Calculated properties

## RbZnCO3F (space group P-6m2)
SevenNet-l3i5 (machine-learned potential) results
E_form: -1.7 eV per atom

## Sn₄S₃Se₄Te (space group P3m1, No. 156)
PET-OMAD-S (machine-learned potential) results
remark: doubtful: it includes the strain energy of another functional's geometry
E_form: -0.1 eV per atom

## PdTe2 (space group P-3m1)
PBE+D3(BJ) results
basal-plane ρλ: 11.68 10⁻¹⁶ Ω m²
ρλ along the c-axis: 12.54 10⁻¹⁶ Ω m²

## AgRbF₃ (space group Pm-3m, No. 221), under uniaxial strain of +0.5% in the [111] direction
DFT (PBEsol) results
V/N: 16 Å3/atom
expt.: unstrained AgRbF3 (I4/mcm): volume 16.94 Å³/atom (diffraction)

## 1T-hafnium diselenide (space group P-3m1, No. 164), sheared by +1.5% between the [11-20] and [0001] axes
GW (G0W0 from PBE) results
calculated direct band gap: 2.095 eV
expt.: unstrained HfSe2 (1T, P-3m1): smallest direct gap 2.02 eV (reflectivity)

## sodium selenite (space group P321, No. 150), (0001) biaxial strain, ε = +1.5%
DFT-LDA results
calculated direct band gap: 4.201 eV

## VSe2, sheet
DFT (PBEsol) results
total magnetic moment per atom: 0.3 μB/atom

## PtTi₂TaSi₄ (space group Pmmm, No. 47)
MS2 results
V/N: 15 Å3/atom

## ordered Mg₀.₂₅Cd₀.₇₅O (space group P3m1, No. 156), under uniaxial strain of -0.5% in the [0001] direction
DFT (PBE) results
uniaxial tensile stress (negative in compression): -0.399 GPa

## PtMgSr₃O₆ (space group R-3c, No. 167), uniaxial [1-100] strain of +1.6%, laterally clamped
DFT-LDA results
strain energy per atom: 1.941 meV/atom
uniaxial tensile stress (negative in compression): 3.345 GPa

## LiMgPtSn (space group F-43m)
PET-MAD-S 1.6 (machine-learned potential) results
remark: without LO-TO splitting
maximum zone-center phonon frequency (no LO-TO splitting): 347 cm⁻¹

## TaGaSe₄ (space group Cmmm, No. 65), at the lattice parameters of CrTaSe₄
DFT (PBE) results
D(E) averaged from about 0.2 eV below to about 0.2 eV above E_F: 0.211 states/eV per atom

## Ti₂ZrBa₃O₉ (space group Pmm2, No. 25), pressure: 1.5 GPa
r2SCAN meta-GGA results
remark: doubtful
hole effective mass m_h* harmonically averaged over directions: 1.335 m_0

## bcc ruthenium
revPBE+SOC results
D(E) averaged from about 0.2 eV below to about 0.2 eV above E_F: 1.922 states/eV per atom
avg. Fermi velocity v_F: 3.643 10⁵ m/s

## Ag₂SeP (space group R-3m, No. 166)
DFT (PBE) results
D(E) averaged from about 0.2 eV below to about 0.2 eV above E_F: 0.512 states/eV per atom
avg. Fermi velocity v_F: 6.611 10⁵ m/s

## InScO₃ (space group R32, No. 155), (0001) biaxial strain, ε = -3%
DFT (PBE) results
strain perpendicular to the (0001) plane: 2.981 %

## ScGe₂SbTe₅ (space group P3m1, No. 156), -3% equibiaxial strain in (0001), other strain components zero
rev-vdW-DF2 results
mean nearest-neighbour (NN) spacing: 2.887 Å
shortest Te–neighbor distance in the first coordination shell: 2.853 Å
first-shell Te bond distance (max.): 3.220 Å

## NaSb (space group P4/mmm, No. 123), (001) biaxial strain, ε = +2%
DFT (PBE) results
D(E) averaged from about 0.2 eV below to about 0.2 eV above E_F: 0.340 states/eV per atom
avg. Fermi velocity v_F: 11.33 10⁵ m/s

## zinc-blende aluminum phosphide (space group F-43m, No. 216), (001) biaxial strain, ε = -1%
GFN1-xTB (tight binding) results
strain energy per atom: 1.397 meV/atom
mean in-plane stress σ_∥ (positive = tensile): -1.060 GPa

## ordered Ge₀.₅Si₀.₅C (space group R3m, No. 160), pressure: 4 GPa
PBE+D3(BJ) results
relative volume change: -24.51 %

## ordered Hf₀.₅Zr₀.₅O₂ (space group P-4m2, No. 115), (110) biaxial strain, ε = +1%
MACE-MPA-0 (machine-learned potential) results
V/N: 12 Å3/atom

## SiSn (space group I-4m2)
DFT-LDA results
D(E) averaged from about 0.2 eV below to about 0.2 eV above E_F: 0.395 states/eV per atom
avg. Fermi velocity v_F: 12.65 10⁵ m/s

## ordered Al₀.₂₅Ga₀.₇₅P (space group R3m, No. 160)
LAK results
hole effective mass m_h* harmonically averaged over directions: 0.287 m_0

## TiCoTe4 (space group P2/m)
HSE03 results
calculated VBM–CBM gap: 0.0 eV

## Al₃Co (space group Pm-3m, No. 221)
DFT-LDA results
V/N: 13 Å3/atom

## In3AuP4 (space group Pmmm)
DFT-LDA results
D(E) averaged from about 0.2 eV below to about 0.2 eV above E_F: 0.369 states/eV per atom

## Al2PAs (space group P3m1), -1.5% biaxial strain in the (11-20) plane
DFT (PBEsol) results
lowest optical phonon frequency at Γ (imaginary shown as negative): 44.78 cm⁻¹
one-third of the trace of the high-frequency dielectric tensor: 8.934
polarization-averaged long-wavelength refractive index: 2.989

## GaIn₂ScO₆ (space group R3, No. 146)
HSE06 hybrid DFT results
calculated direct band gap: 4.181 eV

## gallium oxide (space group R-3, No. 148), under uniaxial strain of -2.4% in the [0001] direction
DFT (PBEsol) results
average lateral strain: 0.421 %

## HfNb2CN2 (space group P3m1), +2% biaxial strain in the (11-20) plane
DFT (PBEsol) results
V/N: 11 Å3/atom

## alpha-zirconium (space group P6₃/mmc, No. 194)
vdW-DF results
V/N: 24 Å3/atom
expt.: volume 23.28 Å³/atom (diffraction)

## B₂NP (space group P-6m2, No. 187)
vdW-DF2 results
remark: without LO-TO splitting
maximum zone-center phonon frequency (no LO-TO splitting): 1295 cm⁻¹